Computed values

When the (1-10) surface plane of triclinic Ge4 P15 Sb1 Si4 Zn8 (P1) is calculated with r2SCAN meta-GGA (remark: may be polar), the surface energy is 0.98 J/m².

When the (01-12) surface of Ba3Ta2O8 (R-3m) is calculated with r2SCAN meta-GGA, the surface energy is 0.64 J/m².

When the (11-20) surface plane of hexagonal B1 Sn3 Zr5 (P6_3/mcm) is calculated with r2SCAN meta-GGA, the work function is 4.30 eV.

When the Va_{O}^0 defect in Ni2SiO4 olivine (O-rich) is calculated with r2SCAN meta-GGA, the defect formation energy is 5.19 eV.

We ran r²SCANh on orthorhombic Al27 As18 Cu9 Se17 Te1 (Pmm2) and found that its volume is 22.3 Å³ per atom.

We ran r2SCAN meta-GGA on Ru2NbAl (Fm-3m) and found that its volume is 14.6 Å³ per atom. In experiments on Ru2NbAl (Fm-3m), the volume is 14.43 Å³/atom (diffraction).

When rock-salt ThGe is calculated with r²SCAN+rVV10, the energy of formation is -0.90 eV per atom.

We ran r2SCAN meta-GGA on cubic TiC and found that its volume is 10.1 Å³ per atom. When it is measured, the volume is 10.13 Å³/atom (diffraction).

When tetragonal Al1 Ga2 P3 (I-4m2) is calculated with r2SCAN meta-GGA, the shear modulus is 56 GPa and the Young's modulus is 138 GPa.

We ran r2SCAN meta-GGA on the (0001) surface plane of rhombohedral Ir3 Ni1 Y2 (R-3m) (no spin) and found that its surface energy is 2.02 J/m².

When trigonal As1 Gd2 I2 (P-3m1) is calculated with r²SCAN+rVV10, the bulk modulus is 30 GPa.

We ran r2SCAN meta-GGA on trigonal Al2 Zn1 (P-3m1) and found that its density is 4.26 g/cm³, its energy above competing phases is 26 meV/atom, its cohesive energy is 2.86 eV/atom and its states at Fermi level is 0.33 per eV per atom.

When orthorhombic Ru3 Ta5 (Cmmm) is calculated with r2SCAN meta-GGA, the density is 15.53 g/cm³, the energy above competing phases is 14 meV/atom, the cohesive energy is 7.69 eV/atom and the states at Fermi level is 0.50 per eV per atom.

We ran r2SCAN meta-GGA on Li2CuCoO4 (P2/m) and found that its bulk modulus is 148 GPa.

We ran band alignment in G0W0 (on r²SCAN's bands) on the (201) surface of ScSeS (C2/m) and found that its ionisation energy by G0W0 is 7.47 eV and its electron affinity by G0W0 at the most stable face is 5.46 eV.

When tetragonal Bi1 La1 Sn1 (P4/nmm) is calculated with r²SCAN+rVV10, the volume is 31.3 Å³ per atom.

When perovskite CaTiO3 (Pnma) is calculated with r²SCANh, the net moment is 0.00 μB per atom.

We ran r2SCAN meta-GGA on the Ni_{i} defect in rhombohedral C4 N1 Sc8 (R-3m) (remark: with one C atom pushed out of its site) and found that its volume that one added Ni atom takes up is 13.3 Å³.

We ran r2SCAN meta-GGA on Ir8B (Fm-3m) (no spin) and found that its volume is 13.6 Å³ per atom.

When the Va_{O}^0 defect in monoclinic Al1 Li1 Ni3 O5 (C2/m) is calculated with r²SCAN+U, the change of the net moment by a vacancy is 0.00 μB.

When the (101) surface plane of monoclinic C4 Ti1 V5 (C2/m) is calculated with DFT (PBEsol), the work function is 4.58 eV.

We ran HSE06 hybrid DFT on Cu8GeS6 (Pmn21) and found that its calculated band gap is 1.78 eV.

We ran r²SCAN+rVV10 on the (100) surface plane of triclinic Bi1 N9 (P-1) and found that its semilocal ionisation energy is 6.74 eV and its semilocal electron affinity is 4.22 eV.

We ran G₀W₀@r²SCAN on RbTlO (C2/m) and found that its calculated band gap by G0W0 is 2.50 eV.